Calculated properties

[GGA-PBEsol] Zr₂TaC₂ in C2/c: cell volume per atom = 14.4 Å³ per atom
[GGA-PBEsol] Zr₅C₄ in I4/m: cell volume per atom = 14.2 Å³ per atom
[r²SCAN] ScPdSn in P-62c: cell volume per atom = 19.4 Å³ per atom
[r²SCAN] olivine-type NaSmGeO₄: cell volume per atom = 14.5 Å³ per atom [measured: NaSmGeO4 (Pna21): volume 14.31 Å³/atom (diffraction)]
[r²SCAN] Ta₄Pd in P4/nmm: cell volume per atom = 17.4 Å³ per atom
[r²SCAN] TiW₁₅Rh₄₈ in Fmm2: cell volume per atom = 14.0 Å³ per atom
[r²SCAN+rVV10] Ca₃Ga₂N₄ in C2/c: cell volume per atom = 13.5 Å³ per atom
[r²SCAN+rVV10] ZrFe₂P₁₂ in C2/c: cell volume per atom = 15.4 Å³ per atom
[r²SCAN] Co₂ZnSi in Fm3̄m: cell volume per atom = 10.8 Å³ per atom
[r²SCAN+rVV10] Hg₇Cd₈ReTe₈S₈ in P1: cell volume per atom = 29.0 Å³ per atom
[r²SCAN+rVV10] SrSnO₂ in Pmmn: cell volume per atom = 20.5 Å³ per atom
[r²SCAN+U] CeMnTeO₆ in P3̄1c: cell volume per atom = 13.1 Å³ per atom
[r²SCANh] Mg32GeSi15 in Im-3m: cell volume per atom = 21.2 Å³ per atom
[r²SCAN+rVV10] YBi₁₅O₂₄ in Pm: cell volume per atom = 16.5 Å³ per atom
[r²SCAN+rVV10] KAlTe₂ in C2/c: cell volume per atom = 35.1 Å³ per atom
[r²SCAN] Nb₅Bi in C2/m: cell volume per atom = 19.0 Å³ per atom
[r²SCAN+rVV10] HgSnBi₂ in I4̄2d: cell volume per atom = 37.8 Å³ per atom
[r²SCAN] Rh2Hg2B in Cmcm: cell volume per atom = 15.0 Å³ per atom
[r²SCAN] Mg₃Ni₂Si₂ in Immm: cell volume per atom = 15.5 Å³ per atom
[r²SCAN+rVV10] Y5Ge2Sb2 in Cmce: cell volume per atom = 26.2 Å³ per atom
[r²SCAN] PdGa in Pnma, no spin: cell volume per atom = 15.7 Å³ per atom [measured: PdGa (P213): volume 14.68 Å³/atom (295 K, diffraction)]
[r²SCAN0] Cs24Pr7LuO24 in Cm: cell volume per atom = 28.1 Å³ per atom
[PBE0] Y₂ZrO₅ in Pnma: cell volume per atom = 11.7 Å³ per atom
[r²SCAN+rVV10] ZrOTe in P4/nmm: cell volume per atom = 19.9 Å³ per atom
[r²SCAN] Y₃Ni₂Ga₉ in Immm: cell volume per atom = 17.4 Å³ per atom
[r²SCAN] Ta₄₄WB₉₀ in C2/m: cell volume per atom = 9.1 Å³ per atom
[rev-vdW-DF2] ScTeSe4 in C2/m: cell volume per atom = 25.8 Å³ per atom
[HSE] ordered Rb₀.₇₅Na₀.₂₅NbP₂O₈ in P1: cell volume per atom = 16.4 Å³ per atom
[r²SCAN] ScMg₂Cu in I4/mmm: cell volume per atom = 19.5 Å³ per atom
[r²SCAN] Tb₅Ge₃C in C2/m, no spin: cell volume per atom = 23.0 Å³ per atom
[rev-vdW-DF2] VSe₂ in P6₃/mmc: cell volume per atom = 19.7 Å³ per atom
[r²SCAN] Gd₅MgAl₄ in P4/mmm: cell volume per atom = 24.8 Å³ per atom